- Y$_3$As$_2$Bi [P-3m1], P-3m1 order with 33% unlike pairs: DFT (r2SCAN) N(E) within ~0.4 eV of E$_F$ 0.165 states/eV per atom
- ZrWV2C4 [C2/m]: DFT (r2SCAN) Debye temperature from elastic wave velocities 715.6 K
- Mn$_2$Pd$_4$InPb [R-3m]: MACE-MPA-0 (machine-learned potential) C$_{11}$ 172.7 GPa, C$_{12}$ 95.78 GPa, C$_{13}$ 78.25 GPa, C$_{33}$ 179.6 GPa, C$_{44}$ 19.98 GPa
- Pb$_2$Cd$_2$SnSe$_5$ [P-1], at 1 GPa: DFT (r2SCAN) lattice parameter a 7.270 Å, lattice parameter b 8.346 Å, c 9.394 Å, ρ$_{calc}$ 7.362 g cm⁻³, ⟨d$_{NN}$⟩ 2.876 Å, shortest Sn–neighbor distance in the first coordination shell 2.898 Å
- tetragonal CaSnN2 [P4/nmm, No. 129], constrained to the CaZrN2 lattice: r2SCANh calculated smallest valence-to-conduction band gap at the same k-point 2.192 eV, median optical transition energy 6.778 eV; vs measured: unstrained CaSnN2 (R-3m): band gap = 2.3 eV (UV-vis diffuse reflectance)
- HfZrTaNbSn$_2$ [Aem2]: hybrid DFT (HSE06) (remark: doubtful: it includes the strain energy of another functional's geometry) formation energy -0.4 eV atom⁻¹
- TaNb$_2$TiCo$_8$ [P3m1]: DFT (PBEsol) calculated energy gap 0.0 eV
- As$_2$SSe$_2$ [C2/m], at 0.5 GPa: rMS-RPBEl R(589 nm) 47.68 %, refractive index at a wavelength of 589 nm 4.691, k (589 nm) 1.865, refractive index at a wavelength of 193 nm 1.170, k (193 nm) 2.093; vs measured: As2SSe2 (amorphous) at ambient pressure: refractive index = 2.7 (at 1550 nm)
- Sc$_2$SiSe [R-3m], on the lattice of Sc2SiS: optB88-vdW N(E) within ~0.2 eV of E$_F$ 0.251 states/eV per atom, mean Fermi speed 4.966 10⁵ m/s
- Ga$_5$AlP$_5$As [P3m1]: DFT (r2SCAN) atomic volume 21 Å³/atom
- W$_2$MoSe$_6$ [P-6m2]: r2SCAN+D3(BJ) (remark: doubtful) electron effective mass 0.60 mₑ
- V10Ru [C2/m], +2% biaxial strain in the (001) plane: DFT (r2SCAN) lattice parameter a 12.46 Å, lattice parameter b 4.324 Å, c 6.322 Å, ρ$_{calc}$ 6.913 g cm⁻³, ⟨d$_{NN}$⟩ 2.469 Å, shortest V–neighbor distance in the first coordination shell 2.418 Å
- LiTiCoSn [F-43m]: hybrid DFT (HSE06) B$_0$ 137 GPa
- Ti$_4$RuFe$_3$ [I4/mmm], -0.75% biaxial strain in the (001) plane: SevenNet-l3i5 (machine-learned potential) strain energy 1.478 meV per atom, avg. in-plane stress (+ = tension) -2.405 GPa
- Pd2Ni3GeSi3 [Amm2], +1.2% shear strain between [010] and [100]: TASK (remark: doubtful) N(E) within ~0.2 eV of E$_F$ 0.304 states/eV per atom
- CsY$_2$TlS$_4$ [P-6m2]: SG4 (remark: without LO-TO splitting) highest optical phonon frequency at Γ 305 cm^-1
- fcc Pd, -1.5% biaxial strain in the (111) plane: DFT (r2SCAN) lattice parameter a 3.897 Å, ρ$_{calc}$ 11.95 g cm⁻³, ⟨d$_{NN}$⟩ 2.726 Å, shortest Pd–neighbor distance in the first coordination shell 2.726 Å, largest Pd–ligand distance in the first coordination shell 2.785 Å, strain perpendicular to the (111) plane 1.678 %; vs measured: unstrained Pd (Fm-3m): density = 12 g/cm³ (at STP); unstrained Pd (fcc, Fm-3m): a = 3.89 Å (298 K)
- PbSn2S3 [P-3m1]: DFT (PBEsol) atomic volume 24 Å³/atom
- Ge7Si2C [R3m]: PET-OMat-S (machine-learned potential) C$_{44}$ 43.54 GPa, ν (Hill average) 0.245, theoretical Vickers hardness (H$_v$, empirical model) 6.511 GPa, speed of sound (longitudinal, polycrystalline) 5.242 km/s, speed of sound (shear waves, polycrystal) 3.046 km/s, Debye temperature from elastic wave velocities 367.1 K
- N [Immm], at 1.5 GPa: rev-vdW-DF2 (remark: doubtful: two programs disagree under rev-vdW-DF2) reciprocal of the direction-averaged inverse hole effective mass 4.582 mₑ
- LaSc$_3$Co$_4$Ge$_2$Si$_2$ [I4mm], -2% biaxial strain in the (001) plane: DFT (r2SCAN) strain perpendicular to the (001) plane 2.551 %
- Co4Pt5 [I4/mmm]: rVV10 N(E) within ~0.2 eV of E$_F$ 0.997 states/eV per atom, spin polarisation near the Fermi level -39.19 %, max. atomic spin moment m$_s$ 1.786 Bohr magnetons
- Cr$_3$Ge [Pm-3n], +1% uniaxial strain along [111], other dimensions held: DFT (r2SCAN) calculated energy gap 0.0 eV; vs measured: unstrained Cr3Ge (A15, Pm-3n): band gap = 0 eV (a metal, no gap)
- MgLa$_2$NbO$_6$ [R-3]: PET-OMat-S (machine-learned potential) atomic volume 13 Å³/atom
- Ta6VCrMn8 [I4/mmm]: DFT (PBEsol) N(E) within ~0.4 eV of E$_F$ 0.683 states/eV per atom, Voigt–Reuss–Hill shear modulus 109.5 GPa, Young's modulus (Voigt–Reuss–Hill average) 288.1 GPa, C$_{11}$ 397.0 GPa, C$_{12}$ 230.1 GPa, C$_{13}$ 149.4 GPa
- CsGaBr$_6$ [P1]: DFT (r2SCAN) (remark: doubtful) electron effective mass 2.75 mₑ
- Be$_2$SnGePAs$_3$ [P1]: DFT (r2SCAN) electron effective mass 0.33 mₑ
- C14 TiCr$_2$, -2% biaxial strain in the (0001) plane: DFT (r2SCAN) strain perpendicular to the (0001) plane 2.173 %
- ZnCu3O4 [Pm-3n]: DFT (r2SCAN) formation energy -0.8 eV atom⁻¹
- MnN$_2$S$_2$ [P-3m1]: hybrid DFT (HSE06) calculated energy gap 0.7 eV
- TiNbMo$_3$Al$_3$ [Pmm2], +3% shear strain between [100] and [001]: DFT (r2SCAN) N(E) within ~0.2 eV of E$_F$ 0.621 states/eV per atom, strain energy 5.802 meV per atom, τ 3.922 GPa
- Sc2Te3 [R-3c]: DFT (PBEsol) (remark: without LO-TO splitting) highest optical phonon frequency at Γ 267 cm^-1